Calculated properties

According to SevenNet-l3i5 (machine-learned potential), the C_N defect (next to 3 Ga and 3 Sc) in monoclinic ordered Sc0.6Ga0.4N in C2/m (substitution level 1/15) has a substitution energy of 2.42 eV.

At the PBE0 level, the Bi_S defect in hexagonal tungsten disulphide in P63/mmc (substitution level 1/16) shows a calculated widest gap near the Fermi level of 1.080 eV and a calculated gap between filled and empty levels of 0.000 eV. Experimentally, undoped WS2 (P63/mmc) has a band gap of 1.4 eV (indirect, bulk).

At the HSEsol level, monoclinic SnGe2Se3(010) surface in Cm (thickness t = 4.0 Å) shows an electron affinity of 3.74 eV.

At the DFT (r2SCAN) level, the (111) surface of PdSe2 in Pa-3 (7.2 Å film) (remark: doubtful: it includes the strain energy of another functional's geometry) shows a surface energy of 0.70 J/m2.

At the DFT-PBEsol level, tetrataenite (NiFe) shows a density of states within about 0.2 eV of the Fermi level of 0.630 states/eV per atom, a mean Fermi velocity of 4.766 10⁵ m/s, a spin polarisation near the Fermi level of -48.12 % and a largest spin moment on one atom of 2.613 μB. When NiFe (alloy, Fm-3m) is measured, the ordered moment is 2.6 μB (for Fe, neutron diffuse scattering).

At the PET-MAD-S 1.6 (machine-learned potential) level, hexagonal WAl5 in P6322 shows a formation energy of -0.18 eV/atom.

According to hybrid DFT (HSE06), trigonal Al2NP(11-20) surface in P3m1 (thickness t = 3.5 Å) has a calculated band gap of 3.67 eV.

According to MACE-MPA-0 (machine-learned potential), orthorhombic Pb4Zr2HfTiO12 in Amm2 has a formation energy of -2.58 eV/atom.

At the DFT-PBE level, monoclinic KEuAu2Al2(010) surface in Cm (thickness t = 7.3 Å) shows a mean distance to the nearest neighbour of 2.802 Å, a distance between the film's outermost nuclei of 6.603 Å and a shortest distance between two atoms of 2.541 Å.

At the HSE06@PBE level, the (11-20) surface of wurtzite SiGe in P63mc (7.8 Å film, hydrogen-capped) shows an electron affinity of 2.77 eV.

At the DFT-PBEsol level, tetragonal Sr4Pd8As4BiSbP2 in I4mm shows a density of states within about 0.4 eV of the Fermi level of 0.422 states/eV per atom.

At the DFT-PBE level, K2ReICl5 in I4mm shows a magnetic moment of 0.33 μB/atom.

At the DFT-PBE level, trigonal GeSiCSn(11-20) surface in P3m1 (thickness t = 3.7 Å) shows a calculated band gap of 0.75 eV.

At the DFT-PBE level, VW2SiGe5 in Cm shows a formation energy of 0.00 eV/atom.

At the DFT-PBE level, the (11-20) surface of BaTaSbO6 in P312 (10.7 Å film) shows an ionization potential of 7.18 eV.

At the HSE06@PBE level, the (0001) facet of quartz (silicon dioxide) in P3221 (thickness t = 9.1 Å) shows an electron affinity of 4.12 eV. Experiment gives SiO2 (phase not stated) an electron affinity of 0.9 eV.